Simulation summary

PBEsol gives rhombohedral BaBiO3 [R-3] (-1% uniaxial strain along [0001]) (remark: doubtful: the gap is so narrow that the bands may be crossed or inverted) a calculated smallest direct gap of 0.940 eV.
HISS gives C2N2S2Se [Pnma] (+2.4% biaxial strain in the (001) plane) a calculated smallest direct gap of 3.915 eV and a hole mass (harmonic mean over directions) of 2.189 m_e.
evGW@r2SCAN predicts that Ga4In2S5Se [Cm, no. 8] (sheared by +5.4% between the [010] and [100] axes) has a calculated smallest direct gap of 2.471 eV.
TM gives Ba3PSb2 [P-62m, no. 189] a calculated smallest direct gap of 0.803 eV.
HSE06 predicts that Mg3Se2SnTe2 [R3m, no. 160] (+1.2% equibiaxial strain in (11-20)) has a calculated smallest direct gap of 1.742 eV.
HSE06 predicts that CsHgNO3Cl2 [P63/mmc] (+1% biaxial strain in the (10-10) plane) has a calculated smallest direct gap of 4.621 eV, an energy relative to the unstrained cell of 0.084 meV/atom and a mean in-plane stress, positive in tension of 0.128 GPa. As measured, unstrained CsHgNO3Cl2 (P63/mmc) has a band gap of 3.1 eV.
HSE06 gives CuFeO4Sr2 [C2/m, no. 12] (under an applied pressure of 4.5 GPa) a calculated smallest direct gap of 2.530 eV and a largest spin moment on one atom of 2.639 μB.
HSE06 predicts that 27H-silicon carbide (uniaxial strain ∥ [11-20]: +1%) has a calculated smallest direct gap of 4.053 eV, an energy relative to the unstrained cell of 1.566 meV/atom and a uniaxial stress, positive in tension of 4.847 GPa. When unstrained SiC (cubic, F-43m) is measured, the smallest direct gap is 6.0 eV (300 K).